DFT results

With r2SCAN meta-GGA, we obtain for Pb3Sn2S2Se3 in R3m, no. 160 (under biaxial strain of -1% in the (11-20) plane) a volume of 27.3 Å³/atom.

Experimentally, PtGe2 (Pnnm) has a volume of 17.39 Å³/atom (diffraction). Calculations on PtGe2 in Fm-3m, no. 225 with r2SCAN meta-GGA yield a volume of 18.1 Å³/atom.

Calculations on Li4SrSb2 in R-3m, no. 166 with BEEF-vdW yield a volume of 23.4 Å³/atom.

Calculations on Pt6CdAg3 in Pm (+0.75% biaxial strain in the (010) plane) with PET-OMAD-S (machine-learned potential) yield a volume of 15.8 Å³/atom.

With HSE06 hybrid DFT, we obtain for Ba2Ir2CoRhB4 in C222 a volume of 17.0 Å³/atom.

In the lab, ZnGeN2 (Pna21) shows a volume of 11.40 Å³/atom (diffraction). With DFT (PBEsol), we obtain for beta-NaFeO2-type ZnGeN2 a volume of 11.3 Å³/atom.

Calculations on IrAg2CuAl4 in P3m1 (-0.8% uniaxial strain along [11-20]) with HSE06 hybrid DFT yield a volume of 15.8 Å³/atom.

Calculations on RbCdP in P4/nmm, no. 129 with PET-OMat-S+D3(BJ) (machine-learned potential) yield a volume of 26.8 Å³/atom.

Calculations on Li4CuNBrCl in Imm2, no. 44 (under biaxial strain of -1% in the (010) plane) with r2SCAN meta-GGA yield a volume of 16.2 Å³/atom.

With r2SCAN meta-GGA, we obtain for Ni3Ga in Pm-3m, no. 221 a volume of 11.1 Å³/atom.

Measurements on GeS2 (I-42d) find a volume of 22.88 Å³/atom (diffraction). With DFT-LDA, we obtain for GeS2 in P4_2/nmc, no. 137 a volume of 20.9 Å³/atom.

As measured, Ga2O3 (C2/m) has a volume of 10.44 Å³/atom (273 K, diffraction). With DFT (PBEsol), we obtain for Ga2O3 in Pbcn, no. 60 a volume of 9.4 Å³/atom.

With r2SCAN+rVV10, we obtain for TlCl2Br in Cm (at 1.5 GPa) a volume of 27.1 Å³/atom.

Calculations on Cu2Al in I4/mmm with SevenNet-0 (machine-learned potential) yield a volume of 12.7 Å³/atom.

Calculations on CaMo2O5 in P2_1/m, no. 11 with DFT (PBEsol) (remark: doubtful: it relaxed to a cell whose proportions differ from the given one's by over 8%) yield a volume of 12.7 Å³/atom.

With r2SCAN meta-GGA, we obtain for RbNaPtH2 in R3m, no. 160 a volume of 24.9 Å³/atom.